DFT results

According to GGA-PBEsol, Mn2O3 [Ia-3] has a cell length a of 9.383 Å, a ρ_calc of 5.077 g/cm³, a ⟨d_NN⟩ of 1.917 Å, a minimum distance from Mn to its nearest neighbors of 1.910 Å and a longest Mn bond length in the first coordination shell of 2.225 Å. Experimentally, it has a = 9.408 Å (Mn2O3 type, cI80) and a density of 5.032 g/cm³ (bixbyite, Tl2O3 type, 298 K, X-ray density). According to GGA-PBEsol, alpha-PbF2 [Pnma, #62] ((010) plane strained biaxially by -1%) has a longest Pb bond length in the first coordination shell of 2.616 Å and a relative change in the (010) interplanar spacing of 0.884 %. According to PBE+U, trigonal Cs3LuV2O8 [P-3m1, #164] has a magnetization M of 0.00 μB/atom. At the PET-OMAD-S (machine-learned potential) level, HfTaSiGe [Pmm2] (remark: doubtful: it relaxed to a cell whose proportions differ from the given one's by over 8%) shows a modulus of rigidity (Hill average) of 57.65 GPa and a Young's modulus (Voigt–Reuss–Hill average) of 153.1 GPa. At the HSE06@PBE level, HfZr3O8 [P1] (-3% biaxial strain in the (001) plane) shows a calculated energy gap of 5.90 eV. At the GGA-PBEsol level, TiTaHfAl9 [Fmm2] (remark: doubtful: it includes the strain energy of another functional's geometry) shows a heat of formation of -0.37 eV atom⁻¹. According to PET-OMAD-S (machine-learned potential), Cs-I (-0.8% strain applied along the [001] axis) has a V/N of 112.0 A^3/atom. In experiments on unstrained Cs (Im-3m), the volume is 111.66 Å³/atom (78 K, diffraction). At the LDA level, tetragonal Li2LuCl5 [I4/m, #87] (-2.25% strain along the [110] axis, no transverse cell relaxation) shows a ⟨d_NN⟩ of 2.340 Å, a minimum distance from Cl to its nearest neighbors of 2.261 Å and a longest Cl bond length in the first coordination shell of 2.616 Å.